PBEsol predicts that α-beryllium sulfate (-1% uniaxial strain along [110]) has a lowest zone-center optical phonon frequency (negative if imaginary) of 171.2 cm⁻¹, a mean clamped-ion dielectric constant of 2.427 and a zero-frequency electronic refractive index (directional average) of 1.558.
AM05 gives RbZn2BO3H2 (R32) a calculated band gap of 4.4 eV.
PBE predicts that Ta3AlC2 MAX phase has an a of 3.101 Å, a c lattice constant of 19.26 Å, a density of 12.30 g/cm^3, an average nearest-neighbor distance of 2.309 Å, a shortest Al–neighbor distance in the first coordination shell of 2.863 Å and a maximum first-shell bond length around aluminum of 3.101 Å. Experiment gives it a = 3.09, c = 19.135 Å (293 K, diffraction) and a density of 12.2 g/cm³ (theoretical density from lattice parameters).
PBEsol predicts that ordered Hf0.5Ti0.5N (P4/mmm) (+1.6% uniaxial strain along [110], other dimensions held) has a calculated band gap of 0.0 eV.
HSEsol predicts that Al2AgCuCl8 (P-4) has a calculated direct band gap of 4.323 eV.
GLLB-SC gives BaSnHf2O6 (P4/mmm) (at 10 GPa) (remark: doubtful) a hole effective mass (harmonic mean over directions) of 1.004 mₑ.
MACE-MPA-0 (machine-learned potential) gives BiSbSe3 (R3m) (remark: doubtful: it relaxed to a cell whose proportions differ from the given one's by over 8%) a lowest zone-center optical phonon frequency (negative if imaginary) of -90.94 cm⁻¹.
PBE predicts that CaSrTi2O6 (Pmm2) (-0.5% biaxial strain in the (001) plane) has a m_e* of 0.68 mₑ.
PBE gives HfZr2SiO8 (P-4m2) a m_e* of 0.39 mₑ.
revPBE+D3(BJ) gives alpha-beryllium oxide (+0.8% biaxial strain in the (10-10) plane) (remark: doubtful; without LO-TO splitting) a highest-frequency Γ mode without LO–TO splitting of 1036 cm⁻¹. In the lab, unstrained BeO (bromellite, P63mc) shows a highest zone-centre phonon of 1097 cm⁻¹ (Raman).
PBE+U predicts that Pb2SnTiO6 (R3m) (remark: doubtful: it includes the strain energy of another functional's geometry) has a relative total energy (P4/mmm phase taken as zero) of -22.95 meV atom⁻¹.
HSE06@PBE gives NaInI2O6 (Pc) (-0.75% biaxial strain in the (001) plane) a calculated band gap of 1.7 eV.
PBE+D3(BJ) predicts that Bi8Te9 (R-3m) (+2.25% biaxial strain in the (0001) plane) has an a of 4.511 Å, a c lattice constant of 99.45 Å, a density of 8.017 g/cm^3, an average nearest-neighbor distance of 3.122 Å, a shortest Bi–neighbor distance in the first coordination shell of 3.079 Å and a maximum first-shell bond length around bismuth of 3.270 Å. Measurements on unstrained Bi8Te9 (R-3m) find a = 4.425 Å (powder XRD).
PBE predicts that ordered AlSb0.5As0.5 (P-4m2) has an a of 4.230 Å, a c lattice constant of 5.989 Å, a density of 3.885 g/cm^3 and an average nearest-neighbor distance of 2.560 Å.
GFN1-xTB (tight binding) gives ordered Sn0.25Si0.25Ge0.5 (P3m1) (+0.8% biaxial strain in the (0001) plane) a mean atomic volume of 26 Å³ per atom.
PET-OMat-S (machine-learned potential) predicts that MoFeCuIn (P4mm) has a mean atomic volume of 15 Å³ per atom.
PBEsol gives HfZr3AlN3 (P-6m2) a mean atomic volume of 14 Å³ per atom.
PBEsol gives BTO (Pm) (+0.5% biaxial strain in the (001) plane) a mean atomic volume of 13 Å³ per atom. When unstrained BaTiO3 (R3m) is measured, the volume is 12.84 Å³/atom (diffraction).
r2SCAN predicts that nickel (Fm-3m) has an incompressibility of 227 GPa. In the lab, Ni (Fm-3m) shows a bulk modulus of 187.6 GPa (0 K).
LDA predicts that Ge2BiSb3Te8 (Pm) (remark: doubtful: it includes the strain energy of another functional's geometry) has an E_form of 0.0 eV per atom.
RPBE predicts that Sc2ZnSnO6 (P-6m2) (remark: doubtful: it includes the strain energy of another functional's geometry) has an E_form of -2.2 eV per atom.
MACE-MPA-0 (machine-learned potential) predicts that InAlO3 (R3c) has a mean atomic volume of 11 Å³ per atom.
PBEsol predicts that Pb5S2Se2Te (I-4m2) (at 0.5 GPa) has a mean atomic volume of 31 Å³ per atom.
r2SCAN+D3(BJ) gives ordered Sn0.625Ge0.375 (Cm) (Cm order with 38% unlike pairs) (remark: doubtful: it includes the strain energy of another functional's geometry) an E_form of 0.1 eV per atom.
r2SCAN predicts that tetragonal zirconium trialuminide has a density of states N(E) averaged over approximately E_F ± 0.2 eV of 0.250 states/eV per atom and a temperature of fusion (T_fus) of 1898 K. In the lab, it shows a melting point of 1580 °C, or 1853 K.
PBE gives CaTiO2Te (P4/mmm) a mean atomic volume of 18 Å³ per atom.
r2SCAN gives ordered In1.5Ga0.5O3 (R3) (+2% biaxial strain in the (0001) plane, other dimensions held) a hole effective mass (harmonic mean over directions) of 2.807 mₑ, an energy relative to the unstrained structure of 13.00 meV atom⁻¹ and an average in-plane stress (σ_xx + σ_yy)/2 (tensile > 0) of 8.738 GPa.
HSE06@PBE predicts that InPS4 (I-4) (at 1 GPa) has a calculated band gap of 3.3 eV. When InPS4 (I-4) at ambient pressure is measured, the band gap is 3.44 eV.
HSEsol predicts that a freestanding sheet of CeOTe has a calculated band gap of 0.0 eV.
HSE06@PBE gives LiCaP (P-62m) (+1% biaxial strain in the (0001) plane) a calculated direct band gap of 2.342 eV.
PBE predicts that tetragonal SRO (I4/mcm) (remark: doubtful) has a maximum local spin moment of 1.270 μB. In the lab, SrRuO3 (Pnma) shows an ordered moment of 1.4 μB (for Ru, neutron powder diffraction).
PET-MAD-S 1.6 (machine-learned potential) gives Sn5C3 (P-43m) a shear modulus (VRH average) of 40.66 GPa, a Hill-averaged Young's modulus of 105.8 GPa, an elastic constant C11 of 127.1 GPa, an elastic constant C12 of 69.24 GPa and an elastic constant C44 of 51.08 GPa.